Simulation summary

| compound | space group | system | method | computed bandgap energy [eV] | measured |
|---|---|---|---|---|---|
| Cs2SiGeH6 | Pm | on the lattice of Rb2SiGeH6 | r²SCANh+SOC | 2.64 | - |
| Ga2Al3As5 | Cm | 2 GPa | GGA-PBEsol | 1.29 | - |
| In2SbTe | P4/mmm | - | OFR2 | 0.00 | - |
| Cs2HfBr2I4 | C2/m | with the lattice vectors of Tl2HfBr2I4 | HSE06 hybrid DFT | 3.10 | - |
| Y2AsTe | R3m | with the lattice vectors of Sc2AsTe | r2SCAN meta-GGA | 0.00 | - |
| rhombohedral graphite (C) | R-3m | +1% uniaxial strain along [11-20] | SCAN+rVV10 | 0.00 | unstrained C (diamond, Fd-3m): band gap = 5.5 eV (298 K) |
| In2Al5P3As4 | R3m | - | optB88-vdW | 1.38 | - |
| SrAlSi2 | P-3m1 | - | GGA-PBEsol | 0.00 | - |
| YAlF6 | Fm-3m | +3% biaxial strain in the (001) plane | HSE06 hybrid DFT | 9.22 | - |
| CaMgAsI | R-3m | - | DD-RSH-CAM | 3.36 | - |
| NbZrTa2N4 | Pmm2 | - | r²SCAN+rVV10 | 0.00 | - |
| La2RuPd | Fm-3m | - | r²SCAN+SOC | 0.00 | - |
| BiSb3Te6 | R3m | - | HSE06 hybrid DFT | 0.51 | BiSb3Te6 (alloy, R-3m): band gap = 0.17 eV (FTIR absorption edge) |
| VNbC2 | I41/amd | - | HSE06 hybrid DFT | 0.00 | - |
| TaTiZn4 | Pmmm | - | HSE03 | 0.00 | - |
| Sr4Sn2TeSe5 | C2/m | - | HSE06 hybrid DFT | 1.85 | - |
| VAgGa | P4/nmm | - | HSE06 hybrid DFT | 0.00 | - |
| Sr4SnPbO8 | C2/m | - | RS-DDH | 4.17 | - |
| ScV2N | Cmmm | - | DFT-LDA | 0.00 | - |
| Ba2Au3Ga | Pmm2 | - | DFT-LDA | 0.00 | - |
| Sc3GaAlN5 | R3m | +3% uniaxial strain along [0001] | HSE06 hybrid DFT | 3.25 | - |
| TiSiC2 | P-4m2 | 4.5 GPa | HSE06 hybrid DFT | 1.54 | - |
| PdSnBi2 | Cmmm | on the lattice of PdSnSb2 | optB88-vdW | 0.00 | - |
| TeSe3O8 | Ama2 | [010] axis strained by -3%, remaining dimensions unchanged | DSH | 5.72 | - |